Computed values

ordered CoGe0.25Si0.75 (space group R3), (0001) in-plane biaxial strain of -0.75% by PBEsol -> cell volume per atom 10.8 Å³/atom
Ni2In3 (space group P-3m1) by WC -> cell volume per atom 17.3 Å³/atom; vs observed: volume = 17.65 Å³/atom (diffraction)
ordered CdSe0.5Te0.5 (space group R-3m), (0001) in-plane biaxial strain of +2.4% by LDA -> N(E) within ~0.2 eV of EF 0.397 states/eV per atom, mean carrier speed at the Fermi energy 4.276 10⁵ m/s
Li3Ni3O8Te (space group R-3m), (0001) in-plane biaxial strain of -1.6% by SevenNet-0 (machine-learned potential) -> cell volume per atom 10.0 Å³/atom
triiron tetraselenide (Fe3Se4) (space group C2/m) by PBEsol -> D(EF) 0.918 states/eV per atom, spin polarization near EF -22.68 %, largest local magnetic moment (spin contribution) 1.142 Bohr magnetons; vs observed: ordered moment = 2.27 μB (monoclinic Cr3S4 type, powder, for Fe, 4.2 K, neutron diffraction)
AlAs2In2Sb (space group I-4m2) by PBE -> bulk modulus B0 49 GPa
α-titanium (space group P63/mmc) by r²SCAN -> bulk modulus B0 118 GPa; vs observed: bulk modulus = 110 GPa (hcp)
Al9Co2K (space group P6/mmm) by LAK -> N(E) within ~0.4 eV of EF 0.265 states/eV per atom
O6PbRu2Sn (space group P4/mmm) by r²SCAN -> total magnetic moment per atom 0.41 Bohr magnetons per atom
O10SbTa3 (space group Pmm2) by mBJ -> calculated E_gap 2.42 eV
AgW (space group Cmmm) by EAM (force field) -> cell volume per atom 17.0 Å³/atom
Se4SnTi, 2D sheet by HSE06 (remark: doubtful: this k-mesh is coarse for a metal) -> work function Φ 5.70 eV